ScCoPdZn (F-43m); DFT-r2SCAN; DOS near EF (about ±0.4 eV): 0.462 states/eV per atom
pyrite-type PbO2 (Pa-3), Sc substituting for Pb, 1 in 8; DFT-PBEsol; M_tot per cell: 1.031 Bohr magnetons; largest local spin magnetic moment μ_spin: 0.115 Bohr magnetons
CaIn2 (P63/mmc), Ag substituting for In, 25% Ag; LAK; DOS near EF (about ±0.4 eV): 0.470 states/eV per atom
MgZn2F6 (P-31m, #162), (10-10) facet, slab thickness = 8.8 Å; vdW-DF3-opt2; calculated VBM–CBM gap: 4.32 eV
YCu4 (I4/mmm), (001) surface, 8.9 Å film; BEEF-vdW (remark: doubtful: it includes the strain energy of another functional's geometry); surface energy per unit area: 1.16 J m⁻²
BiTeS (C2/m, #12), (110) facet, slab thickness = 4.1 Å; DFT (LDA); calculated VBM–CBM gap: 0.00 eV
wurtzite ZnTe (P63mc, #186), nickel substituting for zinc (Ni_Zn), substitution level 1/18; PBEsol+DMFT; largest screened d-shell local moment in the paramagnetic phase: 0.790 Bohr magnetons; maximum instantaneous local moment of a d shell: 1.045 Bohr magnetons
ordered Ba0.5Ca0.5N2 (C2, #5), neutral calcium self-interstitial (Ca_i), 24-atom cell, chemical potentials of the pure elements; DFT-PBEsol; energy of formation: 2.45 eV
LaMn12 (I4/mmm, #139); MACE-MPA-0 (machine-learned potential); B0: 128 GPa
NaRuPb2O6 (P21/c, #14); DFT-HSE06 (remark: doubtful: it includes the strain energy of another functional's geometry); formation energy: -1.00 eV atom⁻¹
Co2AsTe2 (P63/mmc, #194), isolated sheet, layer count 1; r2SCAN+D3(BJ); work function Φ: 4.71 eV
Ti2CAs (R-3m, #166), (11-20) facet, slab thickness = 6.3 Å; BEEF-vdW (remark: doubtful: it includes the strain energy of another functional's geometry); surface energy per unit area: 1.83 J m⁻²
Pb2SnS2Se (P-3m1); HISS; calculated VBM–CBM gap: 0.55 eV
In2AlPAs2 (P3m1), neutral P vacancy (next to 3 Al and 1 In), 48-atom cell; AM05 (remark: doubtful: the moment doesn't fit the electron count, so bands are partly filled on this k-mesh); M_tot per cell: 0.778 Bohr magnetons; largest local spin magnetic moment μ_spin: 0.038 Bohr magnetons
Ag5Al (P4/mmm), neutral Ag-on-Al antisite, 24-atom cell; AM05; DOS near EF (about ±0.4 eV): 0.295 states/eV per atom
Re2S3Se (P-1), sheet, 2 layers; TASK; ionization potential: 5.77 eV
Sc4Mo4B3C3 (P-1, #2); DFT-r2SCAN; V/N: 13.6 Å^3/atom
Pd2Cu7 (P-31m), (10-10) surface, 7.8 Å film; TM; calculated VBM–CBM gap: 0.00 eV
LaAlS3 (R-3c, #167); rSCAN (remark: doubtful: the cell and its end members may not have kept one structure); La2S3–Al2S3 mixing energy (R-3c endmembers as reference): 28.30 meV atom⁻¹
MnPd12Sb3 (P4/mmm, #123), neutral palladium monovacancy (V_Pd) (site 2 of 5), supercell of 32 atoms; DFT-r2SCAN; DOS near EF (about ±0.4 eV): 0.419 states/eV per atom; spin polarization near the Fermi level: -5.38 %; M_tot per cell: 9.846 Bohr magnetons; largest local spin magnetic moment μ_spin: 4.206 Bohr magnetons
WAlO4 (C2/m, #12), molybdenum substituting for aluminum (Mo_Al), substitution level 1/8; DFT-r2SCAN (remark: doubtful: the cells may differ in a second way, such as a distortion that only some of them made, so their differences needn't come from the stated change); substitutional energy: 4.53 eV
Ir2Co5 (R-3m, #166); DFT-r2SCAN; net magnetic moment μ: 1.50 Bohr magnetons per atom
Mg2YIn3 (Cmmm, #65), (100) facet, slab thickness = 9.0 Å; DFT-r2SCAN; calculated VBM–CBM gap: 0.00 eV
akimotoite (MgSiO3) (R-3, #148), silver substituting for silicon (Ag_Si), substitution level 1/8; DFT-r2SCAN; M_tot per cell: 1 Bohr magnetons; largest local spin magnetic moment μ_spin: 0.385 Bohr magnetons
MgAu5Al2 (Cmmm); DFT-PBEsol (remark: doubtful: it relaxed to a cell whose proportions differ from the given one's by over 8%); DOS near EF (about ±0.4 eV): 0.238 states/eV per atom; Mg3Al–Au3Al mixing energy (I4/mmm endmembers as reference): -161.2 meV atom⁻¹
LiFeW2O8 (C2/c, #15), neutral oxygen monovacancy (V_O) (site 3 of 4), 48-atom cell, chemical potentials of the pure elements; DFT-HSE06 (remark: not the ground state; doubtful: it includes the strain energy of another functional's geometry); energy of formation: 3.76 eV
La2Sc (R32, #155), potassium substituting for lanthanum (K_La) (next to 6 La and 6 Sc), substitution level 1/16; DFT-PBEsol; substitutional energy: 1.70 eV
Ta3Nb4Mn (P4/mmm, #123), (110) facet, slab thickness = 4.5 Å; DFT-r2SCAN (remark: doubtful: the cells may be in different spin or electronic states, so their differences needn't come from the stated change); work function Φ: 4.48 eV
KNbO3 (P4mm); DD-r2SCANH; calculated max. energy gap near EF: 3.369 eV; calculated E_LUMO − E_HOMO: 3.369 eV
Sr4Cu2Al3 (C2/m, #12); PET-MAD-S 1.6 (machine-learned potential); formation energy: -0.18 eV atom⁻¹
Ti5Ni3 (P4/mmm, #123); DFT (LDA); DOS near EF (about ±0.4 eV): 1.097 states/eV per atom
EuAuAs (P63/mmc, #194), (11-20) facet, slab thickness = 8.8 Å; DFT-HSE06 (remark: doubtful); calculated VBM–CBM gap: 0.20 eV [experimental value: bulk EuAuAs (P63/mmc): band gap = 0 eV (metallic, no gap)]